Relaxed structures from a DFT study of interstitial Ru in PbSe (Fm-3m)

They can include metastable forms and reference structures, such as a clean host or a free molecule. Learned potentials proposed many of the starting structures, and made any amorphous part.

A periodic cell (Pb27RuSe27, net moment 2 μB), relaxed in HSE06:
55
Lattice="9.2109 0 -9.2109 0 9.2109 -9.2109 9.2109 9.2109 0" pbc="T T T"
Se 12.39 12.232 -15.355
Se 9.262 9.193 -15.314
Se 15.366 15.235 -15.287
Ru 13.466 14.043 -13.702
Pb 9.156 9.201 -12.341
Se 6.196 9.311 -12.263
Se 9.2 12.3 -12.254
Se 15.348 12.382 -12.338
Pb 6.22 6.22 -12.225
Se 9.347 6.158 -12.246
Se 12.34 9.184 -12.239
Pb 12.13 12.125 -12.17
Se 12.308 15.544 -12.127
Pb 9.15 6.116 -9.282
Pb 6.094 9.204 -9.267
Pb 12.25 9.201 -9.261
Se 6.19 12.246 -9.261
Pb 15.348 12.256 -9.252
Se 9.26 3.063 -9.183
Se 12.366 6.146 -9.205
Se 3.127 9.209 -9.165
Se 9.269 9.201 -9.171
Se 15.417 9.193 -9.18
Pb 3.064 12.262 -9.221
Pb 9.168 12.253 -9.24
Se 12.342 12.277 -9.166
Se 9.271 15.339 -9.166
Pb 12.244 15.33 -9.193
Se 6.198 6.112 -9.126
Pb 12.053 6.27 -6.344
Se 6.226 2.97 -6.17
Pb 9.187 3.026 -6.183
Pb 6.084 6.091 -6.162
Pb 3.043 9.195 -6.18
Pb 9.14 9.198 -6.196
Pb 15.313 9.161 -6.189
Pb 6.152 12.225 -6.199
Pb 12.262 12.291 -6.151
Pb 9.162 15.304 -6.18
Se 3.107 6.121 -6.072
Se 9.18 6.126 -6.103
Se 6.195 9.114 -6.119
Se 12.334 9.209 -6.112
Se 9.321 12.25 -6.113
Pb 6.103 3.096 -3.113
Pb 3.059 6.127 -3.109
Pb 9.178 6.136 -3.116
Pb 6.116 9.216 -3.124
Pb 12.238 9.281 -3.127
Pb 9.185 12.284 -3.115
Se 3.097 3.113 -3.045
Se 6.211 6.221 -3.007
Se 9.259 9.234 -3.03
Pb 9.177 9.194 -0.051
Pb 6.14 6.122 -0.045

A periodic cell (Pb27RuSe27, charge -1, net moment 1 μB), relaxed in HSE06:
55
Lattice="9.2109 0 -9.2109 0 9.2109 -9.2109 9.2109 9.2109 0" pbc="T T T"
Se 12.232 12.182 -15.397
Se 9.253 9.217 -15.279
Pb 15.347 12.319 -15.275
Se 15.317 15.383 -15.284
Ru 13.275 14.126 -14.334
Pb 9.183 9.185 -12.322
Pb 6.155 12.235 -12.267
Pb 12.352 12.312 -12.268
Pb 15.287 15.211 -12.348
Pb 9.172 15.295 -12.294
Se 12.354 15.402 -12.305
Se 9.301 6.117 -12.199
Se 6.216 9.197 -12.213
Se 12.367 9.211 -12.246
Se 9.294 12.247 -12.214
Se 15.501 12.161 -12.144
Se 12.445 6.156 -9.404
Pb 9.124 6.119 -9.298
Pb 12.274 9.257 -9.321
Pb 6.175 3.024 -9.169
Se 3.149 9.228 -9.17
Pb 6.102 9.185 -9.241
Pb 9.21 12.247 -9.208
Pb 12.24 15.326 -9.244
Se 9.295 3.086 -9.137
Se 6.23 6.114 -9.128
Se 9.295 9.214 -9.136
Se 15.442 9.195 -9.138
Se 6.216 12.244 -9.139
Se 12.361 12.275 -9.117
Se 9.302 15.36 -9.126
Pb 11.81 6.481 -6.601
Pb 3.055 3.099 -6.152
Se 3.042 6.144 -6.16
Pb 6.049 6.121 -6.176
Pb 3.025 9.184 -6.182
Pb 9.098 9.254 -6.152
Pb 9.167 15.325 -6.18
Se 6.179 3.029 -6.054
Pb 9.165 3.081 -6.095
Se 6.174 9.195 -6.064
Pb 15.282 9.209 -6.137
Se 12.343 9.321 -6.08
Se 9.304 12.263 -6.069
Se 9.006 6.14 -5.984
Pb 3.038 6.127 -3.153
Pb 6.137 9.127 -3.078
Pb 12.287 9.218 -3.137
Pb 0.044 3.024 -3.036
Se 3.165 3.047 -3.031
Se 6.226 6.107 -2.992
Se 9.294 9.197 -2.989
Pb 3.114 3.08 -0.038
Pb 6.13 6.086 -0.045
Pb 9.191 9.211 -0.022

A periodic cell (Pb27RuSe27, charge -2), relaxed in HSE06:
55
Lattice="9.2109 0 -9.2109 0 9.2109 -9.2109 9.2109 9.2109 0" pbc="T T T"
Pb 12.25 9.232 -15.375
Se 12.188 12.23 -15.357
Se 9.242 9.195 -15.282
Pb 9.191 12.284 -15.274
Pb 15.345 12.364 -15.322
Se 15.391 15.432 -15.298
Ru 13.454 14.154 -14.365
Pb 12.368 12.354 -12.365
Pb 15.255 15.228 -12.35
Pb 9.171 9.182 -12.32
Pb 6.153 12.243 -12.283
Se 12.32 15.343 -12.335
Se 9.292 6.096 -12.193
Se 12.33 9.148 -12.238
Se 6.18 9.205 -12.21
Se 9.217 12.224 -12.198
Se 15.459 12.168 -12.122
Se 12.425 6.166 -9.419
Pb 9.136 6.113 -9.286
Pb 12.271 9.255 -9.315
Pb 12.24 15.317 -9.282
Pb 6.171 3.039 -9.171
Se 9.308 3.083 -9.15
Se 3.142 9.226 -9.161
Pb 6.099 9.185 -9.223
Pb 18.407 9.218 -9.223
Pb 9.222 12.246 -9.187
Pb 3.133 12.294 -9.203
Se 6.214 12.258 -9.155
Se 6.23 6.13 -9.103
Se 9.291 9.211 -9.14
Se 15.443 9.199 -9.15
Se 12.369 12.277 -9.13
Se 9.298 15.363 -9.129
Pb 11.877 6.422 -6.582
Pb 3.072 3.102 -6.154
Pb 6.07 6.136 -6.165
Se 3.069 6.16 -6.179
Pb 9.197 15.322 -6.181
Se 6.17 9.168 -6.071
Pb 9.11 9.248 -6.144
Pb 15.272 9.234 -6.141
Se 12.329 9.302 -6.08
Se 9.336 12.253 -6.081
Se 6.168 3.031 -6.048
Se 9.043 6.12 -5.98
Pb 3.032 6.115 -3.166
Pb 9.152 6.09 -3.081
Pb 6.11 9.143 -3.081
Pb 12.273 9.2 -3.131
Pb 0.042 3.026 -3.028
Se 3.103 2.992 -3.005
Se 6.212 6.116 -2.98
Se 9.258 9.181 -2.986
Pb 6.118 6.09 -0.028

A periodic cell (Pb27RuSe27, charge +2), relaxed in HSE06:
55
Lattice="9.2109 0 -9.2109 0 9.2109 -9.2109 9.2109 9.2109 0" pbc="T T T"
Se 12.503 12.149 -15.46
Pb 15.345 18.364 -15.398
Se 9.266 9.181 -15.321
Se 15.215 15.104 -15.184
Ru 13.381 13.866 -13.775
Se 15.211 12.539 -12.423
Pb 9.157 9.21 -12.325
Se 6.192 9.37 -12.261
Se 12.324 9.373 -12.256
Se 9.195 12.324 -12.259
Pb 6.255 6.245 -12.234
Se 9.38 6.167 -12.24
Pb 12.027 12.142 -12.13
Se 12.436 15.545 -12.136
Pb 9.137 6.136 -9.259
Pb 6.105 9.21 -9.251
Se 6.169 12.272 -9.296
Se 12.305 12.286 -9.312
Se 9.242 3.078 -9.203
Se 3.11 9.214 -9.179
Se 9.253 9.211 -9.18
Pb 12.249 9.21 -9.233
Se 15.387 9.197 -9.175
Pb 3.083 12.275 -9.209
Pb 9.164 12.265 -9.224
Pb 15.365 12.265 -9.243
Se 9.261 15.34 -9.151
Pb 12.267 15.363 -9.233
Se 6.176 6.107 -9.087
Se 12.32 6.136 -9.066
Pb 12.01 6.26 -6.306
Se 6.232 2.926 -6.208
Pb 9.198 3.006 -6.197
Pb 6.099 6.085 -6.173
Pb 3.09 9.192 -6.172
Pb 9.158 9.193 -6.183
Pb 6.256 12.143 -6.231
Pb 9.167 15.301 -6.166
Se 3.059 6.037 -6.052
Se 9.2 6.121 -6.093
Se 6.187 9.039 -6.098
Se 12.314 9.05 -6.111
Se 9.366 12.259 -6.122
Pb 12.272 12.289 -6.143
Pb 3.068 0.042 -3.105
Pb 0.025 3.094 -3.107
Pb 6.12 3.083 -3.084
Se 3.073 3.196 -3.135
Pb 3.064 6.149 -3.128
Pb 9.191 6.174 -3.075
Pb 6.144 9.235 -3.1
Se 6.228 6.283 -2.964
Se 9.268 9.255 -3.043
Pb 6.135 6.141 -0.029
Pb 9.178 9.205 -0.037

A periodic cell (Pb27RuSe27, charge +1, net moment 1 μB), relaxed in HSE06 with forces of up to 0.11 eV/Å left:
55
Lattice="9.2109 0 -9.2109 0 9.2109 -9.2109 9.2109 9.2109 0" pbc="T T T"
Se 12.418 12.284 -15.413
Se 9.258 9.187 -15.317
Se 15.16 15.127 -15.134
Ru 13.469 13.829 -13.545
Se 9.38 6.153 -12.257
Pb 9.151 9.177 -12.342
Se 6.201 9.322 -12.255
Se 12.339 9.402 -12.254
Se 15.412 12.374 -12.347
Pb 6.254 6.2 -12.169
Se 9.268 12.29 -12.233
Se 12.344 15.612 -12.192
Pb 12.045 12.132 -12.079
Se 12.355 6.155 -9.276
Pb 6.093 9.199 -9.255
Pb 15.364 12.24 -9.264
Se 6.186 12.257 -9.274
Se 12.324 12.293 -9.263
Se 9.26 3.069 -9.181
Pb 9.16 6.117 -9.243
Se 3.125 9.23 -9.191
Se 9.265 9.198 -9.172
Pb 12.245 9.178 -9.232
Se 15.413 9.197 -9.175
Pb 9.15 12.25 -9.211
Se 9.273 15.336 -9.175
Pb 12.24 15.359 -9.243
Se 6.19 6.103 -9.091
Pb 12.085 6.212 -6.328
Se 6.222 2.927 -6.18
Pb 9.177 3.015 -6.201
Pb 6.094 6.078 -6.16
Pb 15.291 9.15 -6.176
Pb 3.038 9.215 -6.206
Pb 9.138 9.163 -6.192
Pb 6.17 12.179 -6.218
Pb 9.212 15.309 -6.169
Se 3.003 6.148 -6.136
Se 9.135 6.103 -6.103
Se 6.181 9.071 -6.107
Se 12.327 9.246 -6.135
Se 9.332 12.257 -6.118
Pb 12.259 12.283 -6.15
Pb 12.263 9.287 -3.15
Pb 6.104 3.088 -3.112
Se 3.15 3.233 -3.121
Pb 9.213 6.143 -3.101
Pb 3.074 6.168 -3.119
Pb 6.143 9.235 -3.12
Pb 9.171 12.286 -3.133
Se 6.237 6.221 -2.959
Se 9.271 9.233 -3.037
Pb 6.121 6.126 -0.06
Pb 3.079 3.071 -0.018
Pb 9.172 9.183 -0.05

A periodic cell (Pb27RuSe27, charge +3, net moment 3 μB), relaxed in HSE06:
55
Lattice="9.2109 0 -9.2109 0 9.2109 -9.2109 9.2109 9.2109 0" pbc="T T T"
Se 12.217 12.537 -15.425
Pb 18.363 15.363 -15.392
Se 9.209 9.225 -15.316
Se 15.187 15.149 -15.132
Ru 13.775 13.355 -13.769
Se 12.459 15.276 -12.396
Se 9.324 6.138 -12.265
Pb 9.182 9.168 -12.317
Se 12.333 9.191 -12.27
Se 9.298 12.294 -12.26
Pb 6.264 6.403 -12.152
Se 6.191 9.401 -12.231
Se 15.446 12.568 -12.186
Pb 12.072 11.991 -12.073
Se 12.335 6.13 -9.278
Pb 12.237 9.14 -9.254
Se 12.315 12.29 -9.274
Pb 12.239 15.375 -9.297
Se 9.242 3.086 -9.19
Pb 9.18 6.147 -9.236
Pb 15.341 6.171 -9.212
Se 3.112 9.231 -9.219
Pb 6.106 9.174 -9.232
Se 9.245 9.223 -9.178
Se 6.162 12.29 -9.175
Pb 9.193 12.272 -9.217
Se 9.252 15.344 -9.181
Pb 6.149 3.062 -9.143
Se 6.161 6.128 -9.102
Se 15.381 9.232 -9.146
Pb 12.117 6.363 -6.304
Pb 6.346 11.996 -6.344
Pb 9.12 3.052 -6.174
Pb 6.099 6.124 -6.161
Se 3.005 6.213 -6.183
Pb 9.155 9.142 -6.183
Pb 2.984 9.163 -6.233
Pb 15.285 9.161 -6.153
Pb 12.242 12.293 -6.181
Se 6.096 3.017 -6.073
Se 9.139 6.124 -6.093
Se 6.15 9.127 -6.085
Se 12.291 9.374 -6.14
Se 9.203 12.289 -6.112
Pb 0.066 3.078 -3.078
Se 3.154 3.088 -3.137
Pb 6.145 3.104 -3.067
Pb 3.057 6.141 -3.118
Pb 9.224 6.185 -3.075
Pb 6.157 9.194 -3.061
Pb 12.269 9.159 -3.139
Se 6.23 6.243 -2.967
Se 9.275 9.24 -3.046
Pb 3.048 3.061 -0.101
Pb 9.176 9.194 -0.035

A periodic cell (Pb27RuSe27, charge +4, net moment 2 μB), relaxed in DD-RSH-CAM:
55
Lattice="9.2109 0 -9.2109 0 9.2109 -9.2109 9.2109 9.2109 0" pbc="T T T"
Se 12.192 12.568 -15.466
Se 9.172 9.229 -15.34
Se 15.118 15.103 -15.107
Ru 13.833 13.328 -13.826
Se 12.558 15.102 -12.532
Se 9.364 6.126 -12.305
Pb 9.233 9.157 -12.303
Se 12.362 9.162 -12.33
Se 9.339 12.29 -12.294
Pb 9.249 15.369 -12.266
Se 6.207 9.405 -12.24
Se 15.474 12.566 -12.182
Pb 6.338 6.396 -12.108
Pb 12.113 11.967 -12.118
Se 12.33 6.111 -9.35
Pb 12.267 9.142 -9.271
Se 3.105 9.225 -9.275
Se 12.312 12.278 -9.333
Pb 12.26 15.357 -9.26
Pb 6.165 3.046 -9.151
Se 9.231 3.072 -9.213
Pb 9.215 6.137 -9.224
Pb 6.139 9.153 -9.211
Se 9.235 9.204 -9.209
Pb 9.219 12.251 -9.224
Se 9.234 15.321 -9.209
Pb 6.172 15.363 -9.197
Se 6.138 6.119 -9.086
Se 15.363 9.233 -9.145
Se 6.15 12.283 -9.108
Se 2.964 6.229 -6.266
Pb 12.098 6.381 -6.343
Pb 2.982 9.184 -6.251
Pb 6.329 11.965 -6.331
Pb 9.139 3.043 -6.172
Pb 9.174 9.143 -6.174
Se 12.262 9.394 -6.185
Pb 12.278 12.291 -6.166
Pb 9.182 15.36 -6.183
Se 6.061 3.019 -6.057
Pb 6.122 6.128 -6.142
Se 9.09 6.117 -6.114
Se 6.115 9.162 -6.087
Pb 15.299 9.178 -6.128
Se 9.111 12.283 -6.135
Se 3.179 3.019 -3.172
Pb 0.082 3.052 -3.067
Pb 6.156 3.092 -3.08
Pb 3.094 6.132 -3.108
Se 9.301 9.238 -3.082
Pb 12.318 9.18 -3.144
Se 6.282 6.238 -2.959
Pb 6.218 9.192 -3.015
Pb 3.056 3.039 -0.096
Pb 9.204 9.18 -0.025

A periodic cell (Pb27RuSe27, charge +3, net moment 1 μB), relaxed in DD-RSH-CAM:
55
Lattice="9.2109 0 -9.2109 0 9.2109 -9.2109 9.2109 9.2109 0" pbc="T T T"
Se 12.172 12.527 -15.485
Se 9.175 9.213 -15.338
Se 15.13 15.135 -15.111
Ru 13.834 13.365 -13.823
Se 12.551 15.135 -12.521
Se 9.37 6.133 -12.3
Pb 9.232 9.159 -12.306
Se 12.365 9.179 -12.327
Se 9.358 12.282 -12.28
Pb 9.246 15.361 -12.27
Se 6.213 9.394 -12.234
Se 15.493 12.534 -12.162
Pb 6.328 6.358 -12.118
Pb 12.137 11.999 -12.146
Se 12.329 6.121 -9.355
Pb 12.263 9.144 -9.275
Se 3.107 9.21 -9.271
Se 12.3 12.271 -9.35
Pb 12.259 15.345 -9.264
Pb 6.146 3.051 -9.173
Se 9.233 3.072 -9.211
Pb 9.214 6.108 -9.227
Pb 6.136 9.155 -9.211
Se 9.239 9.195 -9.206
Pb 9.22 12.242 -9.223
Se 9.234 15.328 -9.209
Pb 6.17 15.354 -9.197
Se 6.144 6.127 -9.078
Se 15.368 9.216 -9.142
Se 6.163 12.275 -9.088
Se 2.969 6.233 -6.263
Pb 12.103 6.337 -6.337
Pb 2.984 9.205 -6.251
Pb 6.3 11.998 -6.306
Pb 9.166 3.047 -6.154
Pb 9.17 9.146 -6.178
Se 12.261 9.378 -6.185
Pb 9.18 15.349 -6.184
Pb 3.086 3.082 -6.148
Pb 6.109 6.116 -6.131
Se 9.087 6.125 -6.116
Se 6.117 9.179 -6.083
Pb 15.29 9.187 -6.128
Se 9.094 12.276 -6.146
Se 6.055 3.032 -6.05
Se 3.185 3.032 -3.179
Pb 12.318 9.19 -3.153
Pb 0.059 3.054 -3.087
Pb 6.135 3.095 -3.099
Pb 3.104 6.119 -3.122
Se 9.304 9.22 -3.077
Se 6.279 6.247 -2.958
Pb 6.21 9.216 -3.022
Pb 3.075 3.045 -0.07
Pb 9.202 9.194 -0.029

A periodic cell (Pb27RuSe27, charge +2, net moment 2 μB), relaxed in DD-RSH-CAM:
55
Lattice="9.2109 0 -9.2109 0 9.2109 -9.2109 9.2109 9.2109 0" pbc="T T T"
Se 12.323 12.362 -15.413
Se 9.23 9.196 -15.32
Se 15.155 15.059 -15.106
Ru 13.609 13.591 -13.588
Se 9.317 6.159 -12.264
Pb 9.177 9.188 -12.321
Se 12.327 9.318 -12.264
Se 15.432 12.411 -12.265
Se 12.354 15.465 -12.285
Se 6.197 9.341 -12.248
Se 9.294 12.297 -12.24
Pb 6.307 6.342 -12.146
Pb 12.044 12.072 -12.06
Se 12.334 6.155 -9.276
Se 12.302 12.295 -9.274
Pb 12.245 15.376 -9.274
Se 9.246 3.082 -9.189
Pb 9.181 6.129 -9.218
Se 3.115 9.233 -9.21
Pb 6.106 9.197 -9.237
Se 9.247 9.208 -9.178
Pb 12.24 9.175 -9.234
Se 15.391 9.211 -9.172
Se 6.178 12.281 -9.239
Pb 9.171 12.262 -9.2
Pb 15.358 12.252 -9.223
Se 9.255 15.348 -9.193
Se 6.173 6.124 -9.124
Pb 12.125 6.282 -6.338
Pb 6.244 12.067 -6.315
Pb 9.185 3.025 -6.186
Pb 6.119 6.085 -6.168
Pb 3.015 9.209 -6.211
Pb 9.154 9.166 -6.181
Pb 15.304 9.173 -6.171
Pb 12.256 12.29 -6.15
Pb 9.202 15.329 -6.173
Se 6.164 2.944 -6.126
Se 9.154 6.114 -6.106
Se 3.002 6.175 -6.145
Se 6.157 9.068 -6.103
Se 12.305 9.292 -6.148
Se 9.262 12.271 -6.126
Pb 6.106 3.111 -3.111
Se 3.149 3.183 -3.131
Pb 3.085 6.162 -3.131
Pb 9.232 6.176 -3.072
Pb 6.149 9.24 -3.091
Pb 12.268 9.223 -3.14
Pb 9.211 12.301 -3.117
Se 6.196 6.217 -2.974
Se 9.265 9.235 -3.046
Pb 3.066 3.082 -0.046
Pb 6.137 6.146 -0.038
Pb 9.182 9.205 -0.039

A periodic cell (Pb27RuSe27, net moment 2 μB), relaxed in DD-RSH-CAM:
55
Lattice="9.2109 0 -9.2109 0 9.2109 -9.2109 9.2109 9.2109 0" pbc="T T T"
Se 12.374 12.235 -15.35
Se 9.259 9.193 -15.319
Se 15.371 15.246 -15.291
Ru 13.469 14.054 -13.675
Se 9.337 6.156 -12.254
Pb 9.158 9.2 -12.339
Se 6.194 9.305 -12.265
Se 9.202 12.295 -12.253
Se 15.367 12.367 -12.328
Pb 6.24 6.228 -12.203
Se 12.336 9.19 -12.24
Pb 12.126 12.113 -12.162
Se 12.303 15.558 -12.127
Pb 9.153 6.117 -9.279
Pb 6.097 9.203 -9.263
Pb 12.253 9.202 -9.255
Se 6.186 12.244 -9.256
Pb 15.351 12.254 -9.254
Se 9.259 3.063 -9.186
Se 12.365 6.148 -9.217
Se 3.123 9.207 -9.17
Se 9.265 9.2 -9.175
Se 15.416 9.194 -9.184
Pb 3.064 12.259 -9.22
Pb 9.168 12.253 -9.235
Se 12.339 12.274 -9.171
Se 9.269 15.338 -9.175
Pb 12.244 15.328 -9.19
Se 6.193 6.112 -9.132
Pb 12.049 6.266 -6.356
Se 6.22 2.969 -6.167
Pb 9.193 3.025 -6.183
Pb 6.085 6.087 -6.158
Pb 3.043 9.197 -6.18
Pb 9.142 9.199 -6.193
Pb 15.315 9.156 -6.188
Pb 6.154 12.223 -6.201
Pb 9.159 15.306 -6.183
Se 3.11 6.123 -6.076
Se 9.176 6.127 -6.11
Se 6.191 9.121 -6.124
Se 12.33 9.211 -6.119
Se 9.313 12.249 -6.117
Pb 12.265 12.29 -6.148
Pb 6.104 3.101 -3.114
Pb 3.06 6.127 -3.109
Pb 9.179 6.136 -3.118
Pb 6.12 9.219 -3.122
Pb 12.241 9.286 -3.128
Pb 9.184 12.279 -3.113
Se 3.101 3.116 -3.046
Se 6.204 6.216 -3.011
Se 9.257 9.23 -3.033
Pb 6.147 6.122 -0.039
Pb 9.181 9.194 -0.049

A periodic cell (Pb27RuSe27, charge -1, net moment 1 μB), relaxed in DD-RSH-CAM:
55
Lattice="9.2109 0 -9.2109 0 9.2109 -9.2109 9.2109 9.2109 0" pbc="T T T"
Se 12.233 12.178 -15.394
Se 9.248 9.223 -15.282
Pb 15.369 12.291 -15.288
Se 15.332 15.378 -15.283
Ru 13.269 14.129 -14.346
Pb 9.188 9.183 -12.317
Pb 6.159 12.234 -12.264
Pb 15.31 15.24 -12.324
Pb 9.18 15.299 -12.284
Se 12.355 15.393 -12.291
Se 9.297 6.115 -12.202
Se 6.214 9.192 -12.215
Se 12.364 9.212 -12.249
Se 9.292 12.244 -12.215
Se 15.487 12.177 -12.156
Pb 12.34 12.287 -12.249
Se 12.44 6.156 -9.405
Pb 9.136 6.122 -9.286
Pb 12.275 9.255 -9.312
Pb 6.176 3.027 -9.17
Se 3.146 9.234 -9.173
Pb 6.107 9.182 -9.236
Pb 9.213 12.251 -9.206
Pb 6.141 15.3 -9.248
Pb 12.246 15.334 -9.247
Se 9.291 3.084 -9.14
Se 6.227 6.113 -9.132
Se 9.289 9.219 -9.143
Se 15.439 9.196 -9.142
Se 6.214 12.241 -9.14
Se 12.358 12.275 -9.128
Se 9.298 15.362 -9.131
Pb 11.796 6.496 -6.613
Pb 3.055 3.1 -6.152
Se 3.045 6.141 -6.156
Pb 6.041 6.119 -6.172
Pb 3.024 9.179 -6.182
Pb 9.107 9.25 -6.152
Pb 9.165 15.332 -6.175
Se 6.172 3.029 -6.055
Pb 9.168 3.079 -6.098
Se 6.171 9.196 -6.066
Pb 15.287 9.206 -6.139
Se 12.338 9.325 -6.085
Se 9.292 12.264 -6.072
Se 9.005 6.141 -5.988
Pb 3.043 6.125 -3.16
Pb 6.142 9.13 -3.074
Pb 12.286 9.213 -3.133
Pb 0.044 3.027 -3.035
Se 3.164 3.046 -3.038
Se 6.224 6.101 -2.994
Se 9.289 9.198 -2.991
Pb 3.112 3.08 -0.035
Pb 9.196 9.211 -0.017

A periodic cell (Pb27RuSe27, charge -2), relaxed in DD-RSH-CAM:
55
Lattice="9.2109 0 -9.2109 0 9.2109 -9.2109 9.2109 9.2109 0" pbc="T T T"
Pb 12.251 9.239 -15.371
Se 12.188 12.251 -15.354
Se 9.238 9.198 -15.285
Pb 9.19 12.281 -15.275
Pb 15.356 12.342 -15.313
Se 15.38 15.429 -15.298
Ru 13.454 14.161 -14.375
Pb 12.364 12.332 -12.355
Se 12.33 15.331 -12.351
Pb 9.176 9.181 -12.315
Pb 6.156 12.239 -12.276
Pb 15.275 15.238 -12.333
Se 9.288 6.093 -12.198
Se 6.178 9.199 -12.21
Se 12.326 9.151 -12.237
Se 9.222 12.225 -12.199
Se 15.461 12.17 -12.123
Se 12.422 6.165 -9.422
Pb 9.142 6.117 -9.278
Pb 12.275 9.255 -9.305
Pb 12.24 15.324 -9.291
Pb 6.175 3.039 -9.166
Se 9.308 3.085 -9.152
Se 3.139 9.228 -9.161
Pb 6.104 9.186 -9.218
Se 15.443 9.196 -9.156
Pb 18.413 9.221 -9.219
Pb 9.225 12.247 -9.186
Pb 3.135 12.292 -9.201
Pb 6.124 15.302 -9.235
Se 6.223 6.128 -9.108
Se 9.287 9.211 -9.144
Se 6.214 12.258 -9.147
Se 12.367 12.28 -9.139
Se 9.293 15.366 -9.135
Pb 11.865 6.43 -6.591
Pb 3.069 3.101 -6.153
Pb 6.063 6.136 -6.162
Se 3.063 6.161 -6.182
Pb 9.19 15.33 -6.179
Se 6.168 9.173 -6.073
Pb 9.118 9.245 -6.142
Pb 15.276 9.232 -6.143
Se 12.327 9.302 -6.081
Se 9.321 12.258 -6.085
Se 6.161 3.033 -6.045
Se 9.036 6.119 -5.983
Pb 3.036 6.114 -3.173
Pb 9.16 6.092 -3.076
Pb 6.113 9.143 -3.078
Pb 12.272 9.191 -3.125
Pb 0.045 3.023 -3.027
Se 3.107 2.991 -3.012
Se 6.212 6.111 -2.984
Se 9.254 9.18 -2.989

A periodic cell (Pb27RuSe27, charge -2), relaxed in DD-RSH-CAM:
55
Lattice="9.2109 0 -9.2109 0 9.2109 -9.2109 9.2109 9.2109 0" pbc="T T T"
Pb 12.24 9.232 -15.374
Se 12.192 12.25 -15.352
Se 9.235 9.198 -15.279
Pb 9.181 12.27 -15.309
Se 15.424 15.473 -15.326
Ru 13.52 14.186 -14.417
Pb 9.176 9.183 -12.301
Pb 6.146 12.244 -12.279
Pb 12.334 12.319 -12.342
Pb 15.282 15.242 -12.336
Se 12.299 15.311 -12.317
Se 9.275 6.103 -12.189
Se 6.185 9.188 -12.207
Se 12.34 9.159 -12.245
Se 9.23 12.232 -12.207
Se 15.451 12.178 -12.146
Se 12.41 6.149 -9.413
Pb 9.141 6.126 -9.275
Pb 12.271 9.255 -9.312
Pb 12.251 15.325 -9.271
Pb 6.171 3.036 -9.17
Se 3.139 9.224 -9.165
Pb 6.113 9.185 -9.231
Pb 3.117 12.286 -9.222
Pb 9.221 12.254 -9.208
Se 9.299 3.085 -9.147
Se 6.227 6.133 -9.119
Se 9.286 9.213 -9.138
Se 15.43 9.203 -9.138
Se 6.216 12.263 -9.136
Se 12.367 12.278 -9.149
Se 9.29 15.358 -9.129
Pb 11.865 6.449 -6.585
Pb 3.061 3.109 -6.16
Pb 6.057 6.115 -6.168
Se 3.072 6.16 -6.16
Pb 9.222 15.337 -6.165
Se 6.139 3.069 -6.052
Se 6.163 9.186 -6.058
Pb 9.127 9.23 -6.14
Pb 15.292 9.244 -6.14
Se 12.328 9.317 -6.08
Pb 6.192 12.246 -6.099
Se 9.271 12.261 -6.073
Se 9.03 6.115 -5.979
Pb 3.039 6.109 -3.17
Pb 9.152 6.09 -3.063
Pb 6.125 9.144 -3.058
Pb 12.281 9.189 -3.111
Pb 0.027 3.024 -3.019
Se 3.11 2.994 -3.024
Se 6.194 6.103 -2.995
Se 9.273 9.181 -2.992
Pb 6.119 6.092 -0.032
Pb 9.197 9.21 -0.011

A periodic cell (Pb27RuSe27, charge +2), relaxed in DD-RSH-CAM:
55
Lattice="9.2109 0 -9.2109 0 9.2109 -9.2109 9.2109 9.2109 0" pbc="T T T"
Se 12.493 12.154 -15.454
Pb 9.204 12.219 -15.403
Pb 15.343 18.356 -15.393
Se 9.261 9.181 -15.324
Se 15.214 15.106 -15.185
Ru 13.389 13.865 -13.78
Se 15.208 12.545 -12.422
Pb 9.163 9.213 -12.322
Pb 15.355 9.246 -12.308
Se 6.192 9.367 -12.261
Se 12.324 9.351 -12.258
Se 9.195 12.324 -12.261
Se 9.375 6.165 -12.243
Pb 6.268 6.263 -12.22
Pb 12.03 12.135 -12.126
Se 12.438 15.54 -12.143
Pb 9.142 6.136 -9.256
Se 6.166 12.272 -9.291
Se 12.304 12.284 -9.297
Se 9.24 3.079 -9.202
Se 3.107 9.213 -9.183
Pb 6.11 9.208 -9.245
Se 9.25 9.21 -9.184
Pb 12.255 9.208 -9.232
Se 15.384 9.196 -9.176
Pb 3.08 12.271 -9.216
Pb 9.168 12.266 -9.22
Pb 15.364 12.265 -9.247
Se 9.26 15.34 -9.156
Pb 12.269 15.365 -9.228
Se 6.175 6.108 -9.093
Se 12.32 6.137 -9.089
Pb 12.01 6.265 -6.316
Se 6.226 2.929 -6.201
Pb 6.097 6.077 -6.165
Pb 3.089 9.185 -6.171
Pb 9.161 9.194 -6.178
Pb 6.261 12.133 -6.239
Pb 9.161 15.302 -6.164
Se 3.057 6.041 -6.06
Se 9.197 6.119 -6.097
Se 6.184 9.043 -6.099
Se 12.311 9.067 -6.116
Se 9.359 12.259 -6.122
Pb 12.28 12.28 -6.149
Pb 3.072 0.047 -3.1
Pb 0.016 3.095 -3.104
Pb 6.116 3.094 -3.09
Se 3.072 3.191 -3.13
Pb 3.071 6.157 -3.123
Pb 9.197 6.176 -3.072
Se 6.225 6.282 -2.968
Se 9.267 9.252 -3.047
Pb 6.135 6.138 -0.022
Pb 9.182 9.204 -0.034
